Computed values

Crystal  Space group  Case  experiment  Theory  Remark  Result
low cristobalite (silicon dioxide)  -  -  -  DFT (PBE)  -  total-energy difference E − E_P1 -40.46 meV per atom
ZrGeSi₄N₈  Pm  +2% uniaxial strain along [001]  -  DFT (PBE)  -  V/N 12.1 A^3/atom
InGa₄AlSb₆  R3  -  -  PET-OMat-S+D3(BJ) (machine-learned potential)  -  C44 21.37 GPa; Poisson's ratio (Voigt–Reuss–Hill average) 0.277; empirically predicted hardness HV 3.819 GPa; speed of sound (longitudinal, polycrystalline) 3.923 km s⁻¹; S-wave velocity of the polycrystalline material 2.178 km s⁻¹; Debye temperature from elastic constants 232.7 K
Na2AgAl3O6  C2/m  C2/m order with 67% unlike pairs  -  DFT (PBEsol)  -  V/N 9.9 A^3/atom
cubic cesium tin tribromide  Pm3̄m  +1% biaxial strain in the (110) plane  -  GW (G₀W₀@PBEsol)  -  theoretical band gap 1.16 eV
zirconium germanate  P4̄m2  -  -  GW (G₀W₀@PBE)  -  theoretical band gap 2.01 eV
WReSe4  P-6m2  -  -  DFT-LDA  -  near-Fermi-level density of states (DOS, window half-width ≈ 0.2 eV) 0.621 states/eV per atom; spin polarization near EF 4.40 %; max. atomic spin moment ms 0.152 μB
Sr₂Zr₂P₃Cl₃  Amm2  at 2 GPa  -  DFT (PBE)  -  d_max from P to its first coordination shell 2.555 Å; dilatation ΔV/V -6.026 %
PbSi₄Ge₅  Cm  -  -  PET-OMat-S (machine-learned potential)  without LO-TO splitting  highest-frequency Γ mode without LO–TO splitting 445 cm⁻¹
VMoN₂  P3̄m1  -  -  PET-OMat-S (machine-learned potential)  -  V/N 9.4 A^3/atom
1T-tantalum diselenide  -  -  TaSe2 (P63/mmc): volume 21.75 Å³/atom (diffraction)  r2SCAN+rVV10  -  V/N 22.3 A^3/atom
WC-type hafnium monosulfide  P6̄m2  -  -  MACE-MPA-0 (machine-learned potential)  -  frequency of the lowest Γ-point optical mode (negative values denote imaginary frequencies) 240.8 cm⁻¹
Y₂ScInN₄  C2/m  +2% biaxial strain in the (100) plane, other dimensions held  -  DFT (PBE)  -  average nearest-neighbor distance 2.376 Å; shortest N–X distance (X in the first shell) 2.355 Å; d_max from N to its first coordination shell 2.474 Å
HfNbC₂  Pmmm  -  -  DFT (PBE)  -  theoretical density 10.35 g/cm3; average nearest-neighbor distance 2.275 Å
ordered GeSe₀.₂₅Te₀.₇₅  C2/m  -  -  HSE06@PBE  -  theoretical band gap 0.57 eV
InBP₂  P4̄m2  -  -  PET-MAD-S 1.6 (machine-learned potential)  -  bulk modulus 102 GPa